With DFT (LDA), we obtain for tetragonal Pb3C2Ge (I-4m2) (remark: doubtful) a density of electronic states g(E) within roughly 0.2 eV on either side of the Fermi level of 0.429 states/eV per atom.
Calculations on B2 RuAl (Pm-3m) (-1.5% biaxial strain in the (111) plane) with WC+SOC yield a density of electronic states g(E) within roughly 0.2 eV on either side of the Fermi level of 0.748 states/eV per atom and an average Fermi velocity of 5.718 10⁵ m/s.
Experimentally, unstrained SrCoO3 (cubic perovskite, Pm-3m) has an ordered moment of 2.1 μB (polycrystal, for Co, electrochemical synthesis). Calculations on cubic perovskite SrCoO3 (Pm-3m) (-2.4% biaxial strain in the (001) plane) with SCAN yield a density of electronic states g(E) within roughly 0.2 eV on either side of the Fermi level of 0.611 states/eV per atom, a DOS spin polarization near EF of -70.47 % and a largest local magnetic moment (spin contribution) of 2.135 Bohr magnetons.
Experimentally, FeAl (Pm-3m) at ambient pressure has an ordered moment of 0 μB (for Fe). With DFT (r2SCAN), we obtain for CsCl-type iron monoaluminide (under an applied pressure of 5 GPa) a density of electronic states g(E) within roughly 0.2 eV on either side of the Fermi level of 0.980 states/eV per atom, an average Fermi velocity of 3.373 10⁵ m/s, a DOS spin polarization near EF of -81.45 % and a largest local magnetic moment (spin contribution) of 0.805 Bohr magnetons.
Experiment gives Mn2P (hexagonal, P-62m) an ordered moment of 1.68 μB (for Mn, 4.2 K, Mn II site). With DFT (r2SCAN), we obtain for hexagonal dimanganese phosphide (Mn2P) (P-62m) (FM ordering) a density of electronic states g(E) within roughly 0.2 eV on either side of the Fermi level of 0.630 states/eV per atom, a DOS spin polarization near EF of -78.53 % and a largest local magnetic moment (spin contribution) of 3.124 Bohr magnetons.
Calculations on orthorhombic CrW3C2N2 (Fmm2) ((001)-plane biaxial strain: +2.4%) with DFT (PBE) yield a density of electronic states g(E) within roughly 0.2 eV on either side of the Fermi level of 0.427 states/eV per atom, an E_strain of 29.77 meV per atom and an avg. in-plane stress (+ = tension) of 19.20 GPa.
Calculations on trigonal PbZn2SSe2 (P-3m1) with DFT (LDA) yield a density of electronic states g(E) within roughly 0.2 eV on either side of the Fermi level of 0.072 states/eV per atom.
With rVV10, we obtain for monoclinic TiIrSe4 (P2/m) a density of electronic states g(E) within roughly 0.2 eV on either side of the Fermi level of 0.535 states/eV per atom.
With vdW-DF-cx, we obtain for NiCu (I41/amd) (remark: doubtful) a density of electronic states g(E) within roughly 0.2 eV on either side of the Fermi level of 1.173 states/eV per atom.
Calculations on hexagonal CeZn5 (P6/mmm) with DFT (PBEsol) (remark: doubtful) yield a density of electronic states g(E) within roughly 0.2 eV on either side of the Fermi level of 1.244 states/eV per atom and a DOS spin polarization near EF of 54.66 %.
With DFT (r2SCAN), we obtain for Cr3Si (Pm-3n) (+6.75% shear strain between [110] and [001]) a density of electronic states g(E) within roughly 0.2 eV on either side of the Fermi level of 0.655 states/eV per atom, an E_strain of 25.07 meV per atom and a τ of 10.54 GPa.
With PW91, we obtain for trigonal titanium disulphide (TiS2) (P-3m1) ((0001)-plane biaxial strain: +3%) (remark: doubtful) a density of electronic states g(E) within roughly 0.2 eV on either side of the Fermi level of 0.146 states/eV per atom.
Calculations on rhombohedral RuNi (R-3m) with optB88-vdW yield a density of electronic states g(E) within roughly 0.2 eV on either side of the Fermi level of 1.423 states/eV per atom and an average Fermi velocity of 3.525 10⁵ m/s.
With r²SCAN+rVV10, we obtain for rhombohedral Pb2NBr (R-3m) a density of electronic states g(E) within roughly 0.2 eV on either side of the Fermi level of 0.098 states/eV per atom.
Calculations on orthorhombic CuGaSn2O6 (Pmm2) with PBE+U yield a density of electronic states g(E) within roughly 0.2 eV on either side of the Fermi level of 0.111 states/eV per atom, a DOS spin polarization near EF of -72.65 % and a largest local magnetic moment (spin contribution) of 0.139 Bohr magnetons.
Calculations on orthorhombic Ni3Cu3Sn2 (Amm2) ((100)-plane biaxial strain: +2.4%) with RPBE yield a density of electronic states g(E) within roughly 0.2 eV on either side of the Fermi level of 0.590 states/eV per atom.
Calculations on bcc metallic silver with PBE+D3(BJ) yield a density of electronic states g(E) within roughly 0.2 eV on either side of the Fermi level of 0.278 states/eV per atom and an average Fermi velocity of 13.81 10⁵ m/s.
With DFT (LDA), we obtain for cubic MoGe (P2_13) (same cell size and shape as RuGe) a density of electronic states g(E) within roughly 0.2 eV on either side of the Fermi level of 0.704 states/eV per atom.
With DFT (r2SCAN), we obtain for cubic PtAu4 (Im-3m) (same cell size and shape as PtHg4) (remark: doubtful) a density of electronic states g(E) within roughly 0.2 eV on either side of the Fermi level of 0.459 states/eV per atom.
With DFT (LDA), we obtain for Heusler Ni2MnSi a density of electronic states g(E) within roughly 0.2 eV on either side of the Fermi level of 0.725 states/eV per atom, an average Fermi velocity of 3.638 10⁵ m/s, a DOS spin polarization near EF of -29.10 % and a largest local magnetic moment (spin contribution) of 2.955 Bohr magnetons.
Calculations on Ni2GeSi (Pmn21) with DFT (PBE) yield a density of electronic states g(E) within roughly 0.2 eV on either side of the Fermi level of 0.286 states/eV per atom.
Calculations on orthorhombic Ta3Nb3Sn2 (Pmm2) (+2% [100] uniaxial strain) with DFT (PBEsol) yield a density of electronic states g(E) within roughly 0.2 eV on either side of the Fermi level of 1.223 states/eV per atom, an E_strain of 4.684 meV per atom and a uniaxial tensile stress (negative in compression) of 3.728 GPa.
Calculations on FeNi2Ge (P4/mmm) (+2% biaxial strain in the (001) plane) with DFT (PBEsol) (remark: not the ground state) yield a density of electronic states g(E) within roughly 0.2 eV on either side of the Fermi level of 0.799 states/eV per atom, an average Fermi velocity of 2.096 10⁵ m/s, a DOS spin polarization near EF of -59.43 %, a largest local magnetic moment (spin contribution) of 2.141 Bohr magnetons, an E_strain of 8.108 meV per atom and an avg. in-plane stress (+ = tension) of 5.518 GPa.
Calculations on tetragonal LaTi2S4I (P4/mmm) (same cell size and shape as YTi2S4I) with DFT (LDA) yield a density of electronic states g(E) within roughly 0.2 eV on either side of the Fermi level of 0.490 states/eV per atom.